DFT results

AgCuIn4 (space group #12) was studied in DFT (r2SCAN), where its mass density equals 8.191 g/cm3, its average nearest-neighbour interatomic distance equals 2.879 Å, its a equals 14.13 Å, its b-axis lattice constant equals 3.237 Å, its lattice constant c equals 6.225 Å and its angle β between the conventional lattice vectors a and c equals 116.0 °. Pb2Hg3SnS6 (space group P3m1) was studied in DFT-PBEsol, where its mass density equals 8.153 g/cm3, its average nearest-neighbour interatomic distance equals 2.795 Å, its a equals 4.013 Å, its lattice constant c equals 19.38 Å and its mean Hg-site bond distance (CN = 6) equals 2.773 Å. Within r2SCAN+D3(BJ), HfSbTe4 (space group #164) (C2/m order with 0% unlike pairs) is found to have a mass density of 7.002 g/cm3 and an average nearest-neighbour interatomic distance of 2.931 Å. ZrVNi2Ge4 (space group #99) was studied in DFT (r2SCAN), where its mass density equals 7.642 g/cm3, its average nearest-neighbour interatomic distance equals 2.516 Å, its a equals 3.693 Å, its lattice constant c equals 8.765 Å and its mean V-site bond distance (CN = 12) equals 2.749 Å. Ru2Pt2Ni5 (space group #12) was studied in DFT-PBEsol, where its mass density equals 13.37 g/cm3, its average nearest-neighbour interatomic distance equals 2.486 Å, its a equals 13.31 Å, its b-axis lattice constant equals 2.639 Å, its lattice constant c equals 6.875 Å and its angle β between the conventional lattice vectors a and c equals 114.4 °. Within DFT-PBEsol, CuGaO2 (space group C2) (C2 order) is found to have a mass density of 6.019 g/cm3, an average nearest-neighbour interatomic distance of 1.880 Å, an a of 6.499 Å, a b-axis lattice constant of 8.691 Å, a lattice constant c of 6.546 Å and an angle β between the conventional lattice vectors a and c of 99.42 °. As measured, CuGaO2 (R-3m) has a density of 6.034 g/cm³ (X-ray). ordered Ge0.5Sn0.5OCl (space group #99) was studied in r2SCAN+rVV10, where its mass density equals 4.983 g/cm3, its average nearest-neighbour interatomic distance equals 2.383 Å, its a equals 3.597 Å, its lattice constant c equals 7.579 Å and its mean first-shell distance at the Cl site equals 3.218 Å. Within DFT (r2SCAN), RbCd4P2Sb (space group #166) is found to have a mass density of 5.415 g/cm3, an average nearest-neighbour interatomic distance of 2.753 Å, an a of 4.481 Å, a lattice constant c of 38.03 Å and a mean Sb-site bond distance (CN = 6) of 2.920 Å. Within DFT (r2SCAN), Zr2ScRh3 (space group #71) is found to have a mass density of 8.422 g/cm3, an average nearest-neighbour interatomic distance of 2.704 Å, an a of 3.250 Å, a b-axis lattice constant of 4.389 Å, a lattice constant c of 14.82 Å and a mean Sc-site bond distance (CN = 8) of 2.717 Å. Within DFT (r2SCAN), Hf3Ta2VN6 (space group #156) (remark: doubtful) is found to have a mass density of 13.31 g/cm3, an average nearest-neighbour interatomic distance of 2.187 Å, an a of 3.015 Å, a lattice constant c of 16.36 Å and a mean V-site bond distance (CN = 6) of 2.140 Å. ordered Nb0.8Ta0.2W (space group #123) was studied in DFT (r2SCAN), where its mass density equals 14.53 g/cm3, its average nearest-neighbour interatomic distance equals 2.795 Å, its a equals 3.228 Å, its lattice constant c equals 16.14 Å and its mean Ta-site bond distance (CN = 8) equals 2.798 Å. CsAuHgO2 (space group Cmme) was studied in DFT (r2SCAN), where its mass density equals 8.312 g/cm3, its average nearest-neighbour interatomic distance equals 2.290 Å, its a equals 6.750 Å, its b-axis lattice constant equals 13.16 Å, its lattice constant c equals 5.058 Å and its mean first-shell distance at the O site equals 2.037 Å. Within hybrid DFT (HSE06), AuCd2GaS4 (space group #121) is found to have a mass density of 5.506 g/cm3, an average nearest-neighbour interatomic distance of 2.386 Å, an a of 5.775 Å, a lattice constant c of 11.21 Å and a mean Au-site bond distance (CN = 4) of 2.544 Å. 2H-tantalum disulfide was studied in r2SCAN+D3(BJ), where its mass density equals 6.937 g/cm3, its average nearest-neighbour interatomic distance equals 2.466 Å, its a equals 3.320 Å, its lattice constant c equals 12.29 Å and its shortest interatomic distance involving Ta equals 2.466 Å. When TaS2 (P63/mmc) is measured, the density is 6.86 g/cm³ (hexagonal) and a = 3.316, c = 12.07 Å. Within DFT (r2SCAN), MnIr2Si (space group Fm-3m) is found to have a mass density of 14.42 g/cm3, an average nearest-neighbour interatomic distance of 2.595 Å, an a of 5.994 Å and a mean Ir-site bond distance (CN = 8) of 2.595 Å. TiNb7 (space group P4/mmm) was studied in DFT (r2SCAN), where its mass density equals 8.115 g/cm3, its average nearest-neighbour interatomic distance equals 2.847 Å, its a equals 4.655 Å, its lattice constant c equals 6.593 Å and its mean Nb-site bond distance (CN = 8) equals 2.851 Å.